- Cd3SSe2 (R3, No. 146), (0001) plane strained biaxially by +3%, remaining dimensions unchanged: PBE+D3(BJ) calculated band gap 0.61 eV
- WTi2VS8 (Cmm2), +3.6% biaxial strain in the (001) plane: DFT (LDA) calculated band gap 0.00 eV
- Mo6SbS8 (R-3, No. 148), +3% isotropic strain within the (0001) plane: rev-vdW-DF2 density of states within about 0.4 eV of the Fermi level 0.469 states/eV per atom
- RuNiAl2 (P4/mmm, No. 123): DFT-PBE formation energy -0.68 eV per atom
- InCu3O2 (Cmce, No. 64): DFT-PBEsol formation energy -0.44 eV per atom
- Al3GaO6 (R3, No. 146), +2% isotropic strain within the (0001) plane: GW (G₀W₀@PBE) calculated band gap 6.75 eV; vs experiment: Al3GaO6 (alloy, R-3c): band gap = 7.88 eV (film, XPS energy-loss onset)
- Al2CS (R3m, No. 160): DFT-r2SCAN calculated band gap 1.24 eV
- CuRuIrNi (F-43m): PET-OMat-S (machine-learned potential) formation energy 0.28 eV per atom
- CdI2-type MgI2 (P-3m1): PBE+D3(BJ) lattice constant a 4.123 Å, lattice constant c 6.829 Å, density 4.593 g/cm³, mean distance to the nearest neighbour 2.912 Å; vs experiment: a = 4.14 Å (CdI2 type), density = 4.43 g/cm³ (hexagonal)
- SiGe (R-3m, No. 166), +2% isotropic strain within the (10-10) plane: Tersoff (force field) volume 21.9 Å³ per atom
- HfZrS4 (P2/m, No. 10), +2% isotropic strain within the (100) plane: PBE+D3(BJ) (remark: doubtful) electron effective mass 0.66 electron masses
- Ti2SiGe (C2/m, No. 12), -2.4% isotropic strain within the (010) plane: DFT-PBE volume 15.1 Å³ per atom
- Sn3Ge2 (P4/mbm, No. 127): DFT (LDA) volume 22.9 Å³ per atom
- CuGaSeTe (Cc), -1% biaxial strain in the (100) plane: PET-OMAD-S (machine-learned potential) volume 23.8 Å³ per atom
- Cs2TaNbS6 (Fm-3m, No. 225): PET-MAD-S 1.6+D3(BJ) (machine-learned potential) volume 23.4 Å³ per atom
- BaSrMn2O6 (P-6m2, No. 187), AFM, alternating (0001) planes: LDA+U (remark: doubtful: it includes the strain energy of another functional's geometry) energy relative to the ferromagnetic start -127.1 meV per Mn atom
- HfTiO4 (P21212, No. 18): MACE-MPA-0 (machine-learned potential) volume 11.5 Å³ per atom
- Hf2MoMnAl2 (Amm2), +2% biaxial strain in the (010) plane, other dimensions held: DFT-PBE mean distance to the nearest neighbour 2.734 Å, shortest distance from Mo to its first shell of neighbours 2.536 Å, longest distance from Mo to its first shell of neighbours 3.095 Å
- O1-NiO2 (P-3m1): LDA (VWN) (remark: doubtful: it includes the strain energy of another functional's geometry) energy relative to the R-3m structure -11.04 meV/atom
- PtPdSi2 (Pmn21): DFT-PBE formation energy -0.61 eV per atom
- ZrSi2O6 (C2, No. 5), uniaxial [100] strain of +1%: HSE06@PBE calculated band gap 6.85 eV
- SrCaCu2Bi4 (P4mm, No. 99): DFT (LDA) formation energy -0.41 eV per atom
- Sb3N5 (Cmcm, No. 63), [001] axis strained by +2.4%, remaining dimensions unchanged: DFT-PBEsol mean distance to the nearest neighbour 2.068 Å, shortest distance from N to its first shell of neighbours 2.025 Å, longest distance from N to its first shell of neighbours 2.267 Å
- Ge5Si3 (P3m1, No. 156), +1.5% isotropic strain within the (0001) plane: DFT (LDA) energy relative to the unstrained cell 5.789 meV/atom, mean in-plane stress, positive in tension 2.863 GPa